Calculated properties

r2SCAN+rVV10 and HSE06 gives Co(C2H8N2)(C2O4) in P-1 a static dielectric constant of 3.8.

r2SCAN gives cubic Ni1 Sn1 Th1 in F4̄3m a mean longitudinal polar phonon of 20 meV.

r2SCAN+rVV10 gives triclinic In2 Se2 Te2 Zn1 in P1 an isochoric specific heat at 298 K of 0.238 J/(g K).

r2SCAN+rVV10 predicts that monoclinic Br2 O5 Sb4 in P2₁/c has a volume of 20.5 Å³/atom. Measurements on it find a volume of 20.61 Å³/atom (293 K, diffraction).

r2SCAN gives rhombohedral tetratin triphosphide in R3̄m a rms displacement along one axis at 0 K (Sn) of 0.041 Å and a rms displacement along one axis at 0 K (P) of 0.053 Å.

HSE06+SOC gives Y4SnTe4 in C2/m a undoped conductivity over relaxation time (best conducting, 300 K) of 25 ×10¹⁸ per Ω m s, a undoped conductivity over relaxation time (best conducting, 600 K) of 27 ×10¹⁸ per Ω m s, a undoped conductivity over relaxation time (best conducting, 900 K) of 32 ×10¹⁸ per Ω m s, a undoped conductivity over relaxation time (second, 300 K) of 12 ×10¹⁸ per Ω m s, a undoped conductivity over relaxation time (second, 600 K) of 13 ×10¹⁸ per Ω m s and a undoped conductivity over relaxation time (second, 900 K) of 16 ×10¹⁸ per Ω m s.

r2SCAN predicts that Ba2HfTiO6 in P4mm (at 600 K) has a cubic forces at classical thermal displacements percent of harmonic of 19, a four phonon percent of heat carrying phonons scattering of 13 and a tunnelling percent of conductivity of 16.

r2SCAN+rVV10 predicts that tetragonal Ba1 S2 Se1 in P4̄2₁m has a mean on site force constant (Ba) of 64 N/m, a mean on site force constant (Se) of 146 N/m and a mean on site force constant (S) of 104 N/m.

r2SCAN gives tetragonal Cu6 P2 Sr1 in P4/mmm a rms displacement along one axis at 0 K (Sr) of 0.045 Å, a rms displacement along one axis at 0 K (Cu) of 0.049 Å and a rms displacement along one axis at 0 K (P) of 0.052 Å.

r2SCAN gives monoclinic Bi1 O4 Sc1 in P2/c (T = 600 K) a frequency below which heat is carried in 100 nm grains (50%) of 75 cm-1 and a frequency below which heat is carried in 100 nm grains (90%) of 287 cm-1.

r2SCAN+SOC gives triclinic Cu2 O4 W1 in P1̄ (remark: The undoped crystal's own electrons and holes change the coefficient by 10 μV/K or more up to 10¹⁹ per cm³ at 900 K, and the second set's often at heavier doping and lower temperature too. Those values, of which some even have their sign reversed, hang on the gap, and on giving electrons and holes the same relaxation time. r2SCAN usually makes a gap too narrow. HSE06 gives these bands a gap of 2.29 eV; The holes are so heavy that they may hop rather than move in bands, which the calculation assumes) a undoped carriers of each sign (600 K) of 7.7e+15 per cm³ and a undoped carriers of each sign (900 K) of 7.3e+17 per cm³.

r2SCAN predicts that Zr9Co7In14 in Fm-3m has a rms displacement along one axis at 0 K (Zr) of 0.037 Å, a rms displacement along one axis at 0 K (Co) of 0.042 Å and a rms displacement along one axis at 0 K (In) of 0.039 Å.

r2SCAN predicts that orthorhombic Ge3 Na1 P3 in Pmc2₁ (T = 300 K) has a lattice thermal conductivity (a) of 10 W/(m K), a lattice thermal conductivity (b) of 0.81 W/(m K) and a lattice thermal conductivity (c) of 2.0 W/(m K).

r2SCAN predicts that monoclinic Ag1 In1 O8 Se2 in C2/m has a static dielectric constant of 8.4.

r2SCAN+SOC gives electrons as charge carriers in tetragonal Au1 Na3 O2 in P4₂/mnm a Seebeck coefficient at 300 K (doping 1e+18 per cm³) of -534 μV/K, a Seebeck coefficient at 300 K (doping 1e+19 per cm³) of -338 μV/K, a Seebeck coefficient at 300 K (doping 1e+20 per cm³) of -159 μV/K and a Seebeck coefficient at 300 K (doping 1e+21 per cm³) of -69 μV/K.

r2SCAN predicts that orthorhombic Ga1 Mn1 S4 Sc1 in Pnma (T = 300 K) has a lattice thermal conductivity within one 100 nm grain (a) of 1.6 W/(m K), a lattice thermal conductivity within one 100 nm grain (b) of 2.1 W/(m K) and a lattice thermal conductivity within one 100 nm grain (c) of 2.3 W/(m K).